Relaxed structures from a DFT study of Re on Nb's site in LiNbO3 (R3c)

They can include metastable forms and reference structures, such as a clean host or a free molecule. Learned potentials proposed many of the starting structures, and made any amorphous part.

A periodic cell (Li38Nb37O114Re, atomic moments summing to 1.9 μB), relaxed in r2SCAN with forces of up to 0.13 eV/Å left:
190
Lattice="7.7065 10.3818 4.6279 12.8441 -1.4831 -4.6279 -5.1376 11.8649 -4.6279" pbc="T T T"
O 8.33 8.962 -7.612
O 6.17 10.518 -7.633
O 8.635 11.696 -7.621
Li 5.148 8.894 -6.921
Li 10.27 8.898 -6.944
Li 7.721 13.356 -6.936
Re 7.708 10.411 -6.323
Nb 10.279 5.93 -6.24
Nb 2.568 10.379 -6.232
Nb 10.28 14.831 -6.239
O 12.163 3.026 -5.365
O 9.283 4.567 -5.364
O 6.815 5.752 -5.362
O 11.951 5.76 -5.362
O 4.46 7.468 -5.366
O 9.589 7.471 -5.367
O 1.571 9.016 -5.365
O 11.828 9.03 -5.371
O -0.892 10.205 -5.361
O 9.308 10.19 -5.381
O 1.882 11.925 -5.363
O 7.022 11.855 -5.354
O 12.158 11.923 -5.366
O 4.147 13.465 -5.364
O 9.28 13.468 -5.371
O 6.812 14.633 -5.368
O 11.954 14.652 -5.358
O 9.593 16.371 -5.362
O 11.852 17.915 -5.36
O 6.709 9.056 -5.308
O 4.229 10.211 -5.349
Li 10.281 2.97 -4.621
Li 2.581 7.422 -4.615
Li 7.709 7.439 -4.633
Li 12.842 7.426 -4.624
Li 5.13 11.847 -4.614
Li 0.002 11.864 -4.62
Li 10.264 11.867 -4.643
Li 7.706 16.303 -4.622
Li 12.839 16.31 -4.617
Nb 5.205 8.899 -3.955
Nb 10.273 0.006 -3.927
Nb 7.71 4.454 -3.924
Nb 12.86 4.455 -3.933
Nb 0.002 8.896 -3.923
Nb 10.259 8.89 -3.927
Nb 2.572 13.345 -3.924
Nb 7.698 13.334 -3.936
Nb 12.842 13.343 -3.923
Nb -2.554 13.358 -3.924
Nb 10.275 17.795 -3.92
Nb 15.399 17.787 -3.921
O 5.823 1.538 -3.051
O 8.704 3.082 -3.053
O 13.846 3.088 -3.054
O 11.179 4.262 -3.051
O 11.26 7.534 -3.05
O -1.683 8.722 -3.052
O 3.484 8.704 -3.056
O 10.949 10.441 -3.07
O -1.576 11.982 -3.053
O 8.699 11.973 -3.065
O 6.024 13.165 -3.051
O 11.165 13.167 -3.053
O -1.868 14.901 -3.052
O 13.722 17.616 -3.051
O 8.603 -0.184 -3.045
O 10.968 1.529 -3.042
O 3.561 3.082 -3.047
O 6.033 4.268 -3.05
O 3.258 5.978 -3.046
O 8.399 5.983 -3.042
O 13.529 5.994 -3.047
O 0.991 7.536 -3.05
O 6.139 7.516 -3.036
O 8.597 8.714 -3.035
O 13.732 8.721 -3.049
O 0.685 10.436 -3.046
O 5.809 10.442 -3.021
O 16.1 10.437 -3.04
O 3.556 11.988 -3.04
O 13.838 11.982 -3.044
O 0.892 13.17 -3.049
O 16.307 13.165 -3.042
O 3.252 14.89 -3.045
O 8.382 14.87 -3.05
O 13.529 14.884 -3.048
O 0.995 16.434 -3.042
O 6.131 16.43 -3.049
O 11.265 16.429 -3.047
O 16.401 16.436 -3.047
O 3.464 17.619 -3.038
O 8.598 17.613 -3.048
O 10.963 19.335 -3.043
Li 7.707 1.48 -2.307
Li 0.007 5.934 -2.307
Li 5.142 5.929 -2.301
Li 10.282 5.927 -2.305
Li 15.412 5.934 -2.303
Li 2.583 10.367 -2.316
Li 7.704 10.377 -2.322
Li 12.836 10.379 -2.312
Li 0.006 14.832 -2.303
Li 5.138 14.827 -2.306
Li 10.269 14.825 -2.309
Li 15.414 14.827 -2.304
Li 7.707 19.277 -2.305
Nb 0.002 2.97 -1.611
Nb 5.143 2.969 -1.611
Nb 10.27 2.967 -1.614
Nb 2.594 7.441 -1.629
Nb 7.702 7.412 -1.605
Nb 12.842 7.414 -1.61
Nb 17.983 7.408 -1.61
Nb 0.002 11.865 -1.613
Nb 5.14 11.865 -1.606
Nb 10.27 11.86 -1.618
Nb 15.412 11.862 -1.608
Nb 2.57 16.31 -1.607
Nb 7.706 16.31 -1.61
Nb 12.841 16.307 -1.607
Nb 5.141 20.768 -1.607
O 1.883 0.062 -0.727
O 4.153 1.603 -0.734
O 1.674 2.786 -0.723
O 6.818 2.791 -0.735
O 4.459 4.507 -0.733
O 9.593 4.503 -0.731
O 6.72 6.044 -0.723
O 11.853 6.05 -0.732
O 1.581 6.071 -0.742
O 4.253 7.237 -0.725
O 9.384 7.23 -0.728
O 14.518 7.238 -0.73
O 17.311 8.95 -0.717
O 1.889 8.963 -0.733
O 7.024 8.953 -0.727
O 12.157 8.956 -0.736
O 4.145 10.51 -0.722
O 9.281 10.499 -0.735
O 14.422 10.499 -0.733
O 19.564 10.498 -0.73
O 1.671 11.687 -0.728
O 6.814 11.691 -0.724
O 11.948 11.682 -0.742
O 17.094 11.681 -0.721
O 4.454 13.414 -0.731
O 9.589 13.4 -0.739
O 14.731 13.401 -0.734
O 1.578 14.948 -0.732
O 6.713 14.949 -0.731
O 11.851 14.941 -0.735
O 4.244 16.139 -0.728
O 9.383 16.135 -0.734
O 1.882 17.854 -0.725
O 7.021 17.851 -0.734
O 4.14 19.419 -0.712
O 1.679 20.591 -0.724
Li 7.71 4.447 0.015
Li 2.571 4.463 0.001
Li 5.139 8.901 0.011
Li 10.273 8.896 0.008
Li 15.415 8.896 0.013
Li 2.572 13.347 0.011
Li 7.708 13.348 0.009
Li 12.844 13.341 0.007
Li 5.137 17.801 0.01
Nb 5.141 5.933 0.706
Nb 10.276 5.933 0.707
Nb 2.567 10.381 0.706
Nb 7.709 10.38 0.704
Nb 12.841 10.38 0.703
Nb 5.138 14.826 0.704
Nb 10.277 14.829 0.704
O 3.465 5.759 1.584
O 5.827 7.473 1.589
O 10.958 7.472 1.588
O 3.562 9.022 1.59
O 8.701 9.019 1.587
O 13.832 9.017 1.576
O 6.034 10.201 1.587
O 11.165 10.204 1.582
O 8.393 11.92 1.585
O 6.131 13.466 1.586
O 8.599 14.647 1.58
O 5.822 16.371 1.581
Li 7.711 7.417 2.329
Li 5.142 11.861 2.325
Li 10.277 11.864 2.325
Li 7.714 10.388 4.584

A periodic cell (Li38Nb37O114Re, charge -2, atomic moments summing to 2 μB), relaxed in r2SCAN:
190
Lattice="7.7065 10.3818 4.6279 12.8441 -1.4831 -4.6279 -5.1376 11.8649 -4.6279" pbc="T T T"
O 8.319 8.887 -7.575
O 6.122 10.538 -7.629
O 8.642 11.668 -7.635
Li 5.154 8.886 -6.941
Li 10.255 8.903 -6.927
Li 7.711 13.32 -6.923
Re 7.719 10.377 -6.384
Nb 10.274 5.918 -6.259
Nb 2.569 10.375 -6.254
Nb 10.289 14.815 -6.258
O 12.163 3.011 -5.383
O 9.281 4.548 -5.377
O 11.957 5.742 -5.385
O 6.814 5.752 -5.378
O 9.594 7.435 -5.358
O 4.443 7.459 -5.365
O 1.577 9.008 -5.382
O 11.864 9.008 -5.385
O -0.884 10.199 -5.382
O 4.218 10.209 -5.356
O 1.877 11.924 -5.383
O 12.159 11.905 -5.383
O 4.153 13.467 -5.38
O 9.305 13.476 -5.36
O 6.813 14.659 -5.381
O 11.967 14.651 -5.376
O 9.601 16.373 -5.387
O 11.859 17.916 -5.379
O 6.694 9.076 -5.282
O 9.384 10.168 -5.337
O 7.051 11.923 -5.31
Li 10.255 11.847 -4.654
Li 10.285 2.967 -4.631
Li 2.584 7.424 -4.618
Li 7.714 7.442 -4.65
Li 12.827 7.415 -4.627
Li 5.164 11.835 -4.644
Li 0.006 11.852 -4.63
Li 7.719 16.287 -4.628
Li 12.837 16.311 -4.622
Nb 12.88 4.455 -3.96
Nb -0.005 8.86 -3.956
Nb 5.225 8.87 -3.995
Nb 10.24 8.96 -3.979
Nb 7.663 13.261 -3.99
Nb 10.253 17.801 -3.955
Nb 10.266 -0.001 -3.936
Nb 7.713 4.452 -3.945
Nb -2.556 13.343 -3.947
Nb 2.577 13.332 -3.945
Nb 12.848 13.334 -3.947
Nb 15.425 17.756 -3.95
O 8.58 -0.176 -3.069
O 5.834 1.542 -3.062
O 10.965 1.537 -3.066
O 3.571 3.075 -3.062
O 8.698 3.081 -3.068
O 13.845 3.078 -3.067
O 6.033 4.27 -3.067
O 11.185 4.264 -3.076
O 8.402 5.977 -3.056
O 13.536 5.989 -3.066
O 0.992 7.519 -3.067
O 11.286 7.552 -3.071
O -1.68 8.71 -3.062
O 3.458 8.689 -3.051
O 13.747 8.73 -3.053
O 0.681 10.416 -3.072
O 16.102 10.437 -3.051
O -1.574 11.972 -3.068
O 13.841 11.972 -3.064
O 0.894 13.163 -3.072
O 11.174 13.164 -3.061
O 16.303 13.164 -3.054
O -1.872 14.911 -3.062
O 3.252 14.878 -3.063
O 8.363 14.892 -3.058
O 13.532 14.867 -3.058
O 0.991 16.423 -3.063
O 6.11 16.428 -3.053
O 11.253 16.435 -3.071
O 16.427 16.388 -3.071
O 3.457 17.614 -3.052
O 8.592 17.623 -3.067
O 13.714 17.607 -3.054
O 10.961 19.339 -3.07
O 3.267 5.965 -3.047
O 6.142 7.494 -3.036
O 8.602 8.706 -3.037
O 5.783 10.429 -3.005
O 10.984 10.445 -3.044
O 3.548 11.98 -3.05
O 8.714 11.982 -3.038
O 6.006 13.173 -3.029
Li 7.711 1.482 -2.319
Li 0.021 5.923 -2.322
Li 5.147 5.923 -2.31
Li 10.295 5.948 -2.348
Li 15.407 5.937 -2.316
Li 2.587 10.353 -2.339
Li 7.698 10.375 -2.348
Li 12.848 10.38 -2.315
Li 0.004 14.821 -2.324
Li 5.133 14.816 -2.308
Li 10.255 14.82 -2.345
Li 15.416 14.818 -2.32
Li 7.703 19.261 -2.315
Nb 12.804 7.423 -1.651
Nb 2.609 7.462 -1.655
Nb 7.73 16.25 -1.655
Nb 0.004 2.962 -1.628
Nb 5.148 2.964 -1.626
Nb 10.285 2.973 -1.637
Nb 7.707 7.41 -1.622
Nb 17.989 7.406 -1.623
Nb 0.009 11.846 -1.637
Nb 5.156 11.856 -1.629
Nb 10.277 11.859 -1.627
Nb 15.415 11.863 -1.626
Nb 2.571 16.304 -1.63
Nb 12.848 16.321 -1.65
Nb 5.153 20.764 -1.632
O 4.168 1.596 -0.75
O 6.824 2.793 -0.755
O 4.461 4.508 -0.75
O 9.582 4.504 -0.752
O 1.581 6.066 -0.763
O 14.504 7.231 -0.762
O 14.722 13.399 -0.751
O 1.577 14.931 -0.751
O 11.847 14.943 -0.753
O 7.04 17.832 -0.758
O 1.881 0.054 -0.734
O 1.682 2.779 -0.743
O 6.725 6.037 -0.735
O 11.849 6.045 -0.746
O 4.26 7.236 -0.735
O 9.386 7.231 -0.743
O 7.021 8.949 -0.736
O 1.88 8.958 -0.733
O 12.154 8.959 -0.738
O 17.31 8.954 -0.739
O 4.14 10.506 -0.723
O 9.29 10.492 -0.737
O 14.422 10.496 -0.749
O 19.57 10.493 -0.738
O 1.68 11.686 -0.747
O 6.826 11.685 -0.732
O 11.96 11.692 -0.74
O 17.092 11.693 -0.747
O 4.443 13.4 -0.73
O 9.592 13.395 -0.743
O 6.714 14.936 -0.731
O 4.246 16.127 -0.744
O 9.392 16.131 -0.739
O 1.863 17.827 -0.737
O 4.146 19.428 -0.709
O 1.679 20.584 -0.736
Li 7.709 4.441 -0.001
Li 2.575 4.461 -0.017
Li 5.137 8.903 -0.007
Li 10.275 8.891 -0.006
Li 15.404 8.886 -0.014
Li 2.573 13.342 -0.008
Li 7.717 13.342 -0.003
Li 12.845 13.352 -0.01
Li 5.156 17.78 -0.015
Nb 5.143 5.931 0.692
Nb 10.276 5.92 0.683
Nb 2.577 10.379 0.687
Nb 7.713 10.376 0.69
Nb 12.847 10.384 0.687
Nb 5.137 14.811 0.685
Nb 10.297 14.828 0.681
O 3.47 5.77 1.563
O 5.837 7.471 1.574
O 10.947 7.463 1.579
O 3.569 9.016 1.571
O 8.698 9.01 1.572
O 13.821 9.012 1.563
O 6.036 10.204 1.572
O 11.167 10.213 1.57
O 8.403 11.909 1.574
O 6.133 13.448 1.572
O 8.609 14.634 1.562
O 5.836 16.343 1.568
Li 7.714 7.409 2.319
Li 5.141 11.859 2.312
Li 10.284 11.864 2.312
Li 7.717 10.371 4.599

A periodic cell (Li38Nb37O114Re, charge -4), relaxed in r2SCAN with forces of up to 0.16 eV/Å left:
190
Lattice="7.7065 10.3818 4.6279 12.8441 -1.4831 -4.6279 -5.1376 11.8649 -4.6279" pbc="T T T"
O 8.267 8.882 -7.588
O 6.131 10.646 -7.58
O 8.717 11.612 -7.592
Li 5.167 8.922 -6.958
Li 10.232 8.916 -6.954
Li 7.716 13.303 -6.955
Re 7.707 10.38 -6.421
Nb 10.265 5.913 -6.277
Nb 2.557 10.398 -6.277
Nb 10.297 14.828 -6.276
O 12.156 3.019 -5.396
O 9.275 4.541 -5.389
O 11.96 5.745 -5.401
O 6.804 5.766 -5.392
O 9.604 7.422 -5.358
O 4.43 7.46 -5.375
O 1.565 9.013 -5.401
O 11.87 9.001 -5.376
O -0.891 10.206 -5.397
O 4.195 10.209 -5.36
O 1.864 11.938 -5.39
O 12.151 11.903 -5.394
O 4.161 13.467 -5.392
O 9.313 13.501 -5.363
O 6.821 14.676 -5.375
O 11.977 14.659 -5.389
O 9.595 16.379 -5.398
O 11.855 17.912 -5.396
O 6.678 9.108 -5.278
O 9.321 10.122 -5.278
O 7.118 11.903 -5.273
Li 7.724 7.459 -4.653
Li 5.17 11.821 -4.664
Li 10.224 11.855 -4.651
Li 10.29 2.975 -4.631
Li 2.577 7.438 -4.622
Li 12.818 7.408 -4.623
Li -0.001 11.845 -4.629
Li 7.726 16.291 -4.624
Li 12.829 16.32 -4.631
Nb 10.249 0.001 -3.98
Nb 7.704 4.457 -3.962
Nb 12.891 4.467 -3.981
Nb -0.007 8.842 -3.981
Nb 5.226 8.863 -4.031
Nb 10.259 8.99 -4.03
Nb 2.58 13.341 -3.961
Nb 7.632 13.284 -4.031
Nb 12.838 13.334 -3.964
Nb -2.551 13.369 -3.979
Nb 10.234 17.824 -3.979
Nb 15.426 17.767 -3.978
O 8.545 -0.188 -3.074
O 5.837 1.547 -3.069
O 10.974 1.57 -3.065
O 3.569 3.077 -3.058
O 8.683 3.087 -3.076
O 13.848 3.084 -3.079
O 6.023 4.276 -3.085
O 11.19 4.278 -3.09
O 8.398 5.965 -3.061
O 13.553 5.99 -3.073
O 0.982 7.511 -3.072
O -1.684 8.709 -3.076
O 0.678 10.412 -3.089
O 16.099 10.442 -3.054
O -1.56 11.958 -3.066
O 3.534 11.985 -3.06
O 13.831 11.97 -3.083
O 0.9 13.179 -3.079
O 11.182 13.185 -3.065
O 16.291 13.168 -3.067
O -1.862 14.935 -3.073
O 3.261 14.882 -3.08
O 13.533 14.868 -3.074
O 0.992 16.412 -3.07
O 11.248 16.447 -3.089
O 16.438 16.385 -3.078
O 3.455 17.607 -3.053
O 8.583 17.637 -3.071
O 13.705 17.61 -3.067
O 10.957 19.343 -3.077
O 3.27 5.963 -3.045
O 6.132 7.489 -3.033
O 11.306 7.519 -3.046
O 3.427 8.689 -3.047
O 8.621 8.671 -3.016
O 13.749 8.742 -3.046
O 5.766 10.437 -3.016
O 10.996 10.462 -3.031
O 8.729 12.028 -3.018
O 5.989 13.186 -3.029
O 8.383 14.928 -3.043
O 6.099 16.427 -3.04
Li 10.289 5.945 -2.351
Li 7.707 10.379 -2.394
Li 7.711 1.479 -2.336
Li 0.021 5.925 -2.323
Li 5.149 5.924 -2.313
Li 15.406 5.948 -2.322
Li 2.577 10.358 -2.35
Li 12.844 10.39 -2.313
Li 0.001 14.826 -2.335
Li 5.127 14.819 -2.309
Li 10.256 14.829 -2.349
Li 15.415 14.826 -2.338
Li 7.694 19.263 -2.322
Nb -0.015 2.974 -1.654
Nb 10.297 2.958 -1.68
Nb 7.702 7.438 -1.653
Nb 12.766 7.425 -1.675
Nb 17.982 7.396 -1.651
Nb 2.618 7.476 -1.673
Nb -0.012 11.846 -1.679
Nb 10.258 11.849 -1.653
Nb 5.16 11.854 -1.652
Nb 7.738 16.239 -1.678
Nb 12.839 16.329 -1.68
Nb 5.154 20.768 -1.652
Nb 5.154 2.964 -1.643
Nb 15.406 11.877 -1.644
Nb 2.563 16.304 -1.645
O 4.191 1.591 -0.759
O 6.837 2.805 -0.769
O 4.456 4.505 -0.758
O 9.601 4.505 -0.765
O 1.573 6.062 -0.775
O 14.51 7.224 -0.772
O 14.415 10.501 -0.76
O 1.673 11.679 -0.764
O 17.07 11.73 -0.751
O 14.699 13.413 -0.769
O 1.579 14.922 -0.77
O 11.847 14.953 -0.766
O 4.241 16.123 -0.752
O 1.851 17.816 -0.755
O 7.033 17.847 -0.769
O 1.884 0.049 -0.748
O 1.652 2.769 -0.727
O 6.721 6.032 -0.745
O 11.861 6.036 -0.727
O 4.256 7.242 -0.735
O 9.368 7.217 -0.727
O 17.322 8.937 -0.726
O 1.869 8.952 -0.727
O 7.008 8.958 -0.738
O 12.146 8.958 -0.736
O 4.136 10.512 -0.731
O 9.285 10.487 -0.739
O 19.559 10.5 -0.747
O 6.824 11.694 -0.738
O 11.961 11.702 -0.743
O 4.43 13.396 -0.739
O 9.609 13.403 -0.732
O 6.714 14.936 -0.731
O 9.387 16.147 -0.722
O 4.145 19.423 -0.732
O 1.675 20.583 -0.749
Li 2.574 4.471 -0.026
Li 7.722 4.451 -0.028
Li 5.127 8.913 -0.019
Li 10.265 8.88 -0.02
Li 15.39 8.89 -0.025
Li 2.564 13.334 -0.026
Li 7.728 13.347 -0.019
Li 12.833 13.357 -0.027
Li 5.154 17.774 -0.025
Nb 5.162 5.929 0.665
Nb 10.272 5.912 0.664
Nb 2.562 10.393 0.668
Nb 7.707 10.379 0.677
Nb 12.834 10.4 0.664
Nb 5.131 14.807 0.664
Nb 10.295 14.83 0.667
O 3.482 5.786 1.552
O 5.851 7.467 1.562
O 10.943 7.468 1.557
O 3.569 9.028 1.555
O 8.689 9.011 1.561
O 13.797 9.016 1.552
O 6.032 10.212 1.564
O 11.155 10.225 1.559
O 8.402 11.911 1.564
O 6.116 13.437 1.563
O 8.609 14.635 1.556
O 5.84 16.329 1.56
Li 7.715 7.406 2.3
Li 5.131 11.858 2.304
Li 10.279 11.87 2.3
Li 7.706 10.381 4.599

A periodic cell (Li38Nb37O114Re, charge -3, atomic moments summing to 1 μB), relaxed in r2SCAN:
190
Lattice="7.7065 10.3818 4.6279 12.8441 -1.4831 -4.6279 -5.1376 11.8649 -4.6279" pbc="T T T"
O 8.319 8.887 -7.581
O 6.13 10.541 -7.629
O 8.682 11.648 -7.607
Li 5.164 8.895 -6.943
Li 10.257 8.912 -6.936
Li 7.72 13.309 -6.933
Re 7.72 10.378 -6.398
Nb 10.284 5.918 -6.267
Nb 2.58 10.387 -6.268
Nb 10.299 14.821 -6.268
O 12.165 3.021 -5.389
O 9.288 4.548 -5.385
O 11.965 5.747 -5.389
O 6.821 5.758 -5.385
O 9.605 7.428 -5.358
O 4.444 7.456 -5.364
O 1.579 9.01 -5.395
O 11.871 9.002 -5.378
O -0.875 10.201 -5.39
O 4.222 10.208 -5.359
O 1.878 11.925 -5.387
O 12.159 11.905 -5.387
O 4.161 13.466 -5.387
O 9.313 13.48 -5.367
O 6.821 14.662 -5.386
O 11.973 14.657 -5.381
O 9.604 16.372 -5.393
O 11.865 17.916 -5.388
O 6.695 9.07 -5.284
O 9.359 10.148 -5.307
O 7.056 11.926 -5.323
Li 5.171 11.832 -4.654
Li 10.253 11.844 -4.663
Li 10.291 2.969 -4.636
Li 2.584 7.426 -4.628
Li 7.725 7.45 -4.647
Li 12.833 7.413 -4.625
Li 0.008 11.851 -4.629
Li 7.724 16.287 -4.631
Li 12.84 16.313 -4.626
Nb 10.284 -0.002 -3.959
Nb 7.721 4.454 -3.953
Nb 12.888 4.453 -3.97
Nb 0.007 8.859 -3.967
Nb 5.233 8.869 -4.01
Nb 10.262 8.969 -4.001
Nb 2.581 13.337 -3.955
Nb 7.67 13.263 -4
Nb 12.856 13.334 -3.958
Nb -2.545 13.364 -3.967
Nb 10.254 17.81 -3.968
Nb 15.429 17.755 -3.96
O 8.581 -0.189 -3.069
O 5.843 1.541 -3.07
O 10.973 1.537 -3.069
O 3.577 3.076 -3.064
O 8.704 3.081 -3.076
O 13.848 3.078 -3.071
O 6.038 4.274 -3.078
O 11.193 4.267 -3.08
O 3.276 5.969 -3.052
O 8.41 5.97 -3.055
O 13.544 5.987 -3.07
O 0.996 7.516 -3.073
O 11.293 7.537 -3.059
O -1.671 8.71 -3.07
O 3.455 8.689 -3.053
O 13.753 8.732 -3.055
O 0.692 10.415 -3.079
O 16.107 10.438 -3.058
O -1.561 11.965 -3.065
O 3.555 11.982 -3.06
O 13.84 11.969 -3.07
O 0.9 13.171 -3.076
O 11.178 13.168 -3.068
O 16.305 13.158 -3.055
O -1.856 14.924 -3.069
O 3.259 14.875 -3.066
O 8.369 14.89 -3.066
O 13.539 14.867 -3.063
O 0.994 16.42 -3.065
O 6.113 16.419 -3.05
O 11.258 16.438 -3.08
O 16.431 16.39 -3.077
O 8.597 17.622 -3.071
O 13.716 17.611 -3.06
O 10.968 19.336 -3.075
O 6.144 7.491 -3.034
O 8.624 8.687 -3.018
O 5.792 10.429 -3.013
O 10.996 10.451 -3.044
O 8.717 11.982 -3.045
O 6.012 13.175 -3.039
O 3.466 17.606 -3.045
Li 7.71 10.368 -2.359
Li 10.261 14.825 -2.351
Li 7.721 1.477 -2.33
Li 0.028 5.922 -2.326
Li 5.155 5.923 -2.312
Li 10.299 5.946 -2.345
Li 15.414 5.942 -2.324
Li 2.589 10.358 -2.343
Li 12.856 10.381 -2.317
Li 0.012 14.824 -2.326
Li 5.137 14.814 -2.312
Li 15.424 14.817 -2.327
Li 7.709 19.262 -2.32
Nb -0.006 2.972 -1.652
Nb 12.797 7.422 -1.668
Nb 2.618 7.468 -1.662
Nb -0.003 11.848 -1.66
Nb 7.724 16.256 -1.672
Nb 12.855 16.324 -1.663
Nb 5.154 2.963 -1.641
Nb 10.295 2.969 -1.649
Nb 7.708 7.425 -1.64
Nb 17.992 7.406 -1.635
Nb 5.162 11.853 -1.641
Nb 10.286 11.861 -1.636
Nb 15.422 11.874 -1.637
Nb 2.575 16.314 -1.645
Nb 5.162 20.766 -1.64
O 4.185 1.593 -0.753
O 6.838 2.795 -0.764
O 4.466 4.505 -0.754
O 9.591 4.497 -0.756
O 1.587 6.066 -0.769
O 14.51 7.226 -0.764
O 14.423 10.496 -0.761
O 1.682 11.68 -0.756
O 14.721 13.404 -0.758
O 1.575 14.932 -0.758
O 11.855 14.943 -0.762
O 7.04 17.834 -0.765
O 1.891 0.052 -0.74
O 1.661 2.763 -0.717
O 6.727 6.036 -0.737
O 11.859 6.039 -0.738
O 4.266 7.24 -0.739
O 9.379 7.217 -0.726
O 1.882 8.956 -0.735
O 7.022 8.956 -0.739
O 12.156 8.958 -0.741
O 17.31 8.952 -0.746
O 4.146 10.505 -0.734
O 9.297 10.494 -0.743
O 19.567 10.489 -0.736
O 6.832 11.689 -0.739
O 11.966 11.697 -0.745
O 17.089 11.698 -0.746
O 4.447 13.396 -0.738
O 9.6 13.395 -0.75
O 6.719 14.93 -0.731
O 4.242 16.123 -0.741
O 9.387 16.124 -0.737
O 1.864 17.832 -0.741
O 4.152 19.429 -0.714
O 1.684 20.587 -0.745
Li 7.716 4.446 -0.01
Li 2.578 4.46 -0.024
Li 5.14 8.907 -0.01
Li 10.277 8.887 -0.011
Li 15.407 8.889 -0.021
Li 2.574 13.342 -0.02
Li 7.725 13.344 -0.008
Li 12.849 13.355 -0.015
Li 5.159 17.778 -0.019
Nb 5.156 5.93 0.675
Nb 10.287 5.924 0.666
Nb 2.575 10.39 0.674
Nb 7.718 10.378 0.682
Nb 12.855 10.383 0.675
Nb 5.147 14.814 0.667
Nb 10.305 14.838 0.667
O 3.477 5.774 1.556
O 5.844 7.471 1.569
O 10.953 7.465 1.576
O 3.575 9.022 1.56
O 8.703 9.012 1.566
O 13.822 9.009 1.556
O 6.04 10.207 1.565
O 11.173 10.215 1.562
O 8.408 11.91 1.568
O 6.128 13.441 1.574
O 8.625 14.629 1.567
O 5.843 16.343 1.564
Li 7.722 7.407 2.31
Li 5.142 11.858 2.311
Li 10.287 11.868 2.308
Li 7.722 10.378 4.599
